Computed values

r2SCAN, from the optical spectrum predicts that 2H-AgNiO₂ (P6₃/mmc) has a free-carrier plasma frequency ωp of 2.76 eV. HSE06 hybrid DFT predicts that KMgBi (P4/nmm) has a calculated E_gap of 0.00 eV. When it is measured, the band gap is 0.02 eV (single crystal, 5.2 K, scanning tunnelling spectroscopy). r2SCAN meta-GGA gives SnF₂ (C2/c) an atomic volume of 17.7 Å³ per atom. Experiment gives SnF2 (P212121) a volume of 18.11 Å³/atom (diffraction). r2SCAN, from the optical spectrum gives LiPtSb (Pnma) a free-carrier plasma frequency ωp of 4.97 eV. r2SCAN+rVV10 gives Hf2Zr2B2Cl3 (P-3m1) an atomic volume of 18.0 Å³ per atom. r2SCAN+rVV10 predicts that NbSe2S2 (P-1) has a formation energy from the elements of -0.69 eV atom⁻¹. r2SCAN meta-GGA predicts that CuGaBr₄ (P4̄2c) has a magnetization M of 0.00 μB/atom. r2SCAN+rVV10 gives CsAlCl₄ (I4₁/a) a volumetric mass density of 2.57 g/cc, a ΔE vs. competing phases of 28 meV/atom and a cohesive energy per atom of 3.74 eV atom⁻¹. HSE06 hybrid DFT gives Na₂TlSbSe₃ (P2₁3) a calculated minimum direct energy gap of 2.15 eV. r2SCAN+rVV10 gives Mg2Pt3ZnSn3 (I-4m2) an atomic volume of 20.1 Å³ per atom. HSE06 hybrid DFT gives YBi₂Se₄Cl (C2/m) a calculated minimum direct energy gap of 2.32 eV. r2SCAN meta-GGA predicts that DyPdSb (P6₃mc) has a volumetric mass density of 9.65 g/cc, a ΔE vs. competing phases of 63 meV/atom and an electronic density of states at the Fermi level N(EF) of 0.07 per eV per atom. r2SCAN meta-GGA predicts that PbZrO₃ (R3̄) has a volumetric mass density of 6.58 g/cc, a ΔE vs. competing phases of 71 meV/atom and a cohesive energy per atom of 6.08 eV atom⁻¹. In the lab, PbZrO3 (Pbam) shows a density of 8.3 g/cm³. DFT (PBE) predicts that USi₃ (Pm3̄m) has a formation energy from the elements of -0.38 eV atom⁻¹. When it is measured, the formation enthalpy is -31.2 kcal/mol (298 K). r2SCAN meta-GGA gives KSnGeH (P3m1) an atomic volume of 25.2 Å³ per atom. r2SCAN meta-GGA gives BaIr₂Al₉ (P6/mmm) an atomic volume of 19.4 Å³ per atom.